crystal, symmetry, system, functional, remark, result, experimental value
fcc Ag, -, -, LDA, -, DOS near EF (about ±0.2 eV) 0.251 states/eV per atom; average Fermi velocity 14.72 10⁵ m/s; Hill shear modulus 37.04 GPa; polycrystalline Young's modulus (Hill) 101.6 GPa; C11 155.1 GPa; C12 120.8 GPa, "shear modulus 29.5 GPa, Young's modulus 83 GPa (polycrystal, annealed, commercial purity), C11 124 GPa (A1, single crystal, 298 K, adiabatic), C12 93 GPa (single crystal, 300 K)"
TlO4Cl, F-43m, +0.75% biaxial strain in the (110) plane, PBE, without LO-TO splitting, highest optical phonon frequency at Γ 995 cm⁻¹, -
hexagonal NbRh₆Ge₆, "P6/mmm, no. 191", -, PBEsol, -, mean atomic volume 15 Å3/atom, -
orthorhombic Y₂Ga₃N₅, "Immm, no. 71", -, PET-MAD-S 1.6 (machine-learned potential), without LO-TO splitting, highest optical phonon frequency at Γ 683 cm⁻¹, -
PbO, -, "two-dimensional crystal, both in-plane lattice constants changed by +1%", TPSS, -, calculated bandgap 2.6 eV, -
tetragonal Er₂Ni₂In, "P4/mbm, no. 127", -, PBE, -, a 7.338 Å; lattice parameter c 3.612 Å, -
orthorhombic Pb₂ZrTiO₆, "Amm2, no. 38", -, revTPSS, doubtful: it includes the strain energy of another functional's geometry, heat of formation -2.4 eV per atom, -
cubic Cr₄Ir₇Sn₆, "Im3̄m, no. 229", -, PBE, -, heat of formation 0.1 eV per atom, -
tetragonal CsAgF₃, "I4/mcm, no. 140", (001) in-plane biaxial strain of +1.6%, r²SCAN, -, mean atomic volume 18 Å3/atom, unstrained CsAgF3 (I4/mcm): volume 17.94 Å³/atom (diffraction)
AuAgAl, R3m, on the lattice of AuAgIn, PBEsol, -, calculated bandgap 0.0 eV, -
orthorhombic Sr₂MnNiO₅, "Ima2, no. 46", -, r²SCAN, -, magnetization M 0.6 μB per atom, -
tetragonal MgO, "P4₂/mnm, no. 136", uniaxial [001] strain of +2%, LAK, -, mean atomic volume 12 Å3/atom, unstrained MgO (Fm-3m): volume 9.44 Å³/atom (diffraction)
tetragonal Pt₅AlP, "P4/mmm, no. 123", fixed Pt₅InP cell, PBE, -, mean NN distance 2.593 Å; average distance from the Al site to its 12 nearest neighbors 2.842 Å, -
monoclinic Sn₅HfCr₄O₁₅, "Cm, no. 8", -, PBE+U, -, "a 10.14 Å; b-axis lattice constant 5.590 Å; lattice parameter c 11.80 Å; ∠(a, c) of the conventional cell 102.1 °", -
monoclinic Fe₃CoNi₈, "P2/m, no. 10", (010) in-plane biaxial strain of +1.5%, MEAM (force field), -, strain energy per atom 4.284 meV atom⁻¹; ⟨σ∥⟩ (tension positive) 4.004 GPa, -
rhombohedral W₂CAl, "R3̄m, no. 166", fixed W₂CSi cell, r²SCAN, -, mean NN distance 2.267 Å; average distance from the Al site to its 12 nearest neighbors 2.825 Å, -
tetragonal Li₂Mg₃As₂S, "P4/mmm, no. 123", -, PBEsol, -, DOS near EF (about ±0.2 eV) 0.187 states/eV per atom, -
tetragonal Fe₈Co₇Pt, "P4/mmm, no. 123", -, SevenNet-l3i5 (machine-learned potential), -, heat of formation -0.1 eV per atom, -
cubic Ba₂RuNbO₆, "Fm3̄m, no. 225", -, MACE-MPA-0 (machine-learned potential), without LO-TO splitting, highest optical phonon frequency at Γ 684 cm⁻¹, -
cubic SrPb₃, "Pm3̄m, no. 221", -, LDA, -, mean atomic volume 29 Å3/atom, SrPb3 (P4/mmm): volume 30.84 Å³/atom (diffraction)
AsO2, P42/mnm, -, PBEsol, -, calculated bandgap 0.0 eV, -
monoclinic Hf₂W₂N₅, "C2/m, no. 12", "ε_biax = +4.5% in the (001) plane, all other strains zero", LDA, -, DOS near EF (about ±0.2 eV) 0.251 states/eV per atom; strain energy per atom 89.32 meV atom⁻¹; ⟨σ∥⟩ (tension positive) 25.88 GPa, -
tetragonal Fe₂CoPd, "P4/mmm, no. 123", -, LDA, -, magnetization M 1.9 μB per atom, -
cubic BaSrTi₂O₆, "Fm3̄m, no. 225", "[111] axis strained by +3%, remaining dimensions unchanged", CHGNet 0.3.0 (machine-learned potential), -, strain energy per atom 9.247 meV atom⁻¹; stress along the uniaxial loading direction (positive for tension) 7.594 GPa, -
hexagonal ZrMn₂, "P6₃/mmc, no. 194", fixed TiMn₂ cell, RPBE, -, DOS near EF (about ±0.4 eV) 1.294 states/eV per atom, -
NaLiAg2In4S8, C2, +4.5% biaxial strain in the (001) plane, PBEsol, -, distance from indium to the furthest atom in its first coordination sphere 2.534 Å; strain perpendicular to the (001) plane -4.197 %, -
zinc-blende InAs, F-43m, -, revPBE, -, Hill shear modulus 25.23 GPa; polycrystalline Young's modulus (Hill) 63.99 GPa; C11 68.45 GPa; C12 34.81 GPa; C44 33.11 GPa; Poisson's ratio νH in the Hill approximation 0.268, "shear modulus 29.5 GPa (isotropic average of measured elastic constants), Young's modulus 76 GPa (polycrystal), C11 83.29 GPa (zincblende, 298 K, n-type, ultrasound), C12 45.3 GPa (single crystal, 300 K), C44 39.59 GPa (single crystal, 293 K), Poisson's ratio 0.3"
Zn5S3SeTe, Imm2, "-1.5% biaxial strain in the (001) plane, other dimensions held", LAK, -, CBM effective mass 0.19 m_e, -
tetragonal YSc₂InN₄, "I4̄m2, no. 119", (001) in-plane biaxial strain of +0.75%, r²SCAN, -, strain energy per atom 1.572 meV atom⁻¹; ⟨σ∥⟩ (tension positive) 2.625 GPa, -
hexagonal ordered Co₂Si₀.₂₅Ge₀.₇₅, "P6̄m2, no. 187", under 7.5 GPa, r²SCAN, -, ΔV/V0 -2.973 %, -
WVN2, P4/mmm, -, PBEsol, doubtful, mean atomic volume 9 Å3/atom, -
orthorhombic AuBi₄, "Ccce, no. 68", -, PET-MAD-S 1.6 (machine-learned potential), -, mean atomic volume 30 Å3/atom, -